{"compound": "GeN₂OSi", "space_group": "Cm, monoclinic", "method": "PET-OMat-S (machine-learned potential)", "cell volume per atom [Å3/atom]": 13.2}
{"compound": "Sb₂SrZn₂", "space_group": "P-3m1, trigonal", "system": "at 4 GPa", "method": "PBEsol", "cell volume per atom [Å3/atom]": 24.5, "expt.": "Sb2SrZn2 (P-3m1) at ambient pressure: volume 27.06 Å³/atom (diffraction)"}
{"compound": "Al₄GaSb₅", "space_group": "Imm2, orthorhombic", "method": "PET-MAD-S 1.6 (machine-learned potential)", "cell volume per atom [Å3/atom]": 29.4}
{"compound": "Al4PAs3", "space_group": "Pmm2", "method": "CHGNet 0.3.0 (machine-learned potential)", "cell volume per atom [Å3/atom]": 22.7}
{"compound": "Cu₇InO₄", "space_group": "P2/m, monoclinic", "system": "-1% strain applied along the [001] axis", "method": "MACE-MPA-0 (machine-learned potential)", "cell volume per atom [Å3/atom]": 14.2}
{"compound": "CuNiSeTe", "space_group": "R3m", "method": "PET-MAD-S 1.6 (machine-learned potential)", "cell volume per atom [Å3/atom]": 17.9}
{"compound": "Ga2TeSe", "space_group": "R-3m", "system": "-2% biaxial strain in the (11-20) plane", "method": "PBEsol", "cell volume per atom [Å3/atom]": 21.7}
{"compound": "SrPbSn2O6", "space_group": "I-42m", "system": "-1% uniaxial strain along [001]", "method": "MACE-MPA-0 (machine-learned potential)", "cell volume per atom [Å3/atom]": 13.8}
{"compound": "AsTe", "space_group": "Fm-3m, cubic", "system": "biaxial ε∥ = -1%, (111) plane", "method": "PBE", "cell volume per atom [Å3/atom]": 26.0}
{"compound": "HfO₄Zr", "space_group": "I4₁/a, tetragonal", "method": "PBE", "cell volume per atom [Å3/atom]": 11.4}
{"compound": "NbFeCoSi", "space_group": "F-43m", "system": "-1.5% uniaxial strain along [110]", "method": "CHGNet 0.3.0 (machine-learned potential)", "cell volume per atom [Å3/atom]": 12.6}
{"compound": "ZnGePAs", "space_group": "I212121", "system": "-1% uniaxial strain along [010]", "method": "PBE", "cell volume per atom [Å3/atom]": 21.9}
{"compound": "AlAs₂Ga₂P", "space_group": "Imm2, orthorhombic", "method": "PBE", "cell volume per atom [Å3/atom]": 22.7}
{"compound": "D022 Ni₃V", "system": "-0.5% strain applied along the [001] axis", "method": "PBEsol", "cell volume per atom [Å3/atom]": 10.7, "expt.": "unstrained Ni3V (I4/mmm): volume 11.31 Å³/atom (diffraction)"}
{"compound": "rock-salt BN", "method": "LDA", "cell volume per atom [Å3/atom]": 5.2, "expt.": "BN (F-43m): volume 5.91 Å³/atom (diffraction)"}
{"compound": "Al2AsP", "space_group": "P-4m2", "method": "GFN1-xTB (tight binding)", "cell volume per atom [Å3/atom]": 21.4}